N12 gives tetragonal CsI2K2ORb (I4mm) (remark: without LO-TO splitting) a highest zone-center phonon of 271 cm-1.
DFT (LDA) predicts that hexagonal NSc2 (P6_3mc) (remark: without LO-TO splitting) has a highest zone-center phonon of 490 cm-1.
DFT-r2SCAN gives tetragonal Cd2S4Si (I-42m) (remark: without LO-TO splitting) a highest zone-center phonon of 529 cm-1.
BEEF-vdW predicts that cubic antiperovskite Ca3GeO (uniaxial [001] strain of +1.5%) (remark: without LO-TO splitting) has a highest zone-center phonon of 324 cm-1.
DFT-r2SCAN gives orthorhombic Al4As4GaSb (Imm2) (remark: without LO-TO splitting) a highest zone-center phonon of 382 cm-1.
DFT-PBEsol gives tetragonal Nb2PdPt (I4/mmm) (remark: without LO-TO splitting) a highest zone-center phonon of 248 cm-1.
DFT-PBEsol predicts that full-Heusler AlCo2Cr (ε_biax = -1% in the (001) plane) (remark: without LO-TO splitting) has a highest zone-center phonon of 369 cm-1.
DFT-HSE06 predicts that monoclinic Ag3Pt (C2/m) (remark: without LO-TO splitting) has a highest zone-center phonon of 174 cm-1.
DFT-r2SCAN predicts that trigonal CsF6GeLi (P312) (remark: without LO-TO splitting) has a highest zone-center phonon of 610 cm-1.
DFT-PBEsol gives trigonal CMo2N3Nb2 (P3m1) (remark: without LO-TO splitting) a highest zone-center phonon of 698 cm-1.
MACE-MPA-0 (machine-learned potential) predicts that orthorhombic Cd2PbS3 (Imm2) (remark: without LO-TO splitting) has a highest zone-center phonon of 247 cm-1.
PET-OMAD-S (machine-learned potential) predicts that tetragonal C2Hf2NTa (I4mm) (remark: without LO-TO splitting) has a highest zone-center phonon of 654 cm-1.
PET-OMAD-S (machine-learned potential) predicts that tetragonal AgGaMg2Te4 (I-42m) (remark: without LO-TO splitting) has a highest zone-center phonon of 257 cm-1.
BLYP gives tetragonal Cu2NaSe4V (P-42m) (remark: without LO-TO splitting) a highest zone-center phonon of 327 cm-1.
DFT-r2SCAN gives β-Ga2O3 (C2/m) (remark: without LO-TO splitting) a highest zone-center phonon of 761 cm-1. In the lab, it shows a highest zone-centre phonon of 767.3 cm⁻¹ (beta, monoclinic, 293 K, polarized micro-Raman).
PET-OMAD-S (machine-learned potential) gives rhombohedral Al2InN4Sc (R-3m) (remark: without LO-TO splitting) a highest zone-center phonon of 712 cm-1.
MACE-MPA-0 (machine-learned potential) gives cubic AlMn2Mo (Fm-3m) (ε_biax = -4.5% in the (001) plane) (remark: without LO-TO splitting) a highest zone-center phonon of 372 cm-1.
DFT-PBEsol predicts that orthorhombic HfN2Zr (Pmmn) (remark: without LO-TO splitting) has a highest zone-center phonon of 535 cm-1.
DFT-r2SCAN predicts that ZrTiSi2O8 (Immm) (remark: without LO-TO splitting) has a highest zone-center phonon of 883 cm-1.
DFT-PBEsol gives orthorhombic Al2CuGa (Cmcm) (remark: without LO-TO splitting) a highest zone-center phonon of 325 cm-1.
PET-OMAD-S (machine-learned potential) gives cubic NiS (Fm-3m) (remark: without LO-TO splitting) a highest zone-center phonon of 235 cm-1. In experiments on NiS (R3m), the highest zone-centre phonon is 370 cm⁻¹ (Raman).
DFT-PBEsol predicts that tetragonal Bi4CsKMg4Rb2 (I4mm) (remark: without LO-TO splitting) has a highest zone-center phonon of 242 cm-1.
PET-MAD-S 1.6 (machine-learned potential) predicts that tetragonal Mo5Ta2 (I4/mmm) (remark: without LO-TO splitting) has a highest zone-center phonon of 226 cm-1.
PET-OMAD-S (machine-learned potential) predicts that GeSi7 (Cmm2) (remark: without LO-TO splitting) has a highest zone-center phonon of 505 cm-1.
DFT-r2SCAN predicts that rhombohedral CCdN2 (R-3m) (ε_biax = -1.5% in the (11-20) plane) (remark: without LO-TO splitting) has a highest zone-center phonon of 2088 cm-1.
r2SCAN+D3(BJ) gives rhombohedral Bi3InS6 (R3m) (ε_biax = +3% in the (0001) plane) (remark: without LO-TO splitting) a highest zone-center phonon of 259 cm-1.
PET-OMat-S (machine-learned potential) predicts that tetragonal CN3TaTi3 (P4mm) (remark: without LO-TO splitting) has a highest zone-center phonon of 651 cm-1.
DFT-PBEsol predicts that NiGaO3 (P63/mmc) (-0.5% biaxial strain in the (11-20) plane) (remark: without LO-TO splitting) has a highest zone-center phonon of 721 cm-1.
DFT-HSE06 predicts that tetragonal AlBeGaSe4 (I-4) (remark: without LO-TO splitting) has a highest zone-center phonon of 491 cm-1.
rVV10 gives monoclinic Pt2S4Se4TiZr (C2/m) (keeping the Hf2ZrTiS4Se4 lattice) (remark: without LO-TO splitting) a highest zone-center phonon of 285 cm-1.
DFT-r2SCAN gives hexagonal AuZn5 (P-62m) (under 2.5 GPa) (remark: without LO-TO splitting) a highest zone-center phonon of 215 cm-1.
DFT-r2SCAN predicts that orthorhombic NOP (I2_12_12_1) (remark: without LO-TO splitting) has a highest zone-center phonon of 1293 cm-1.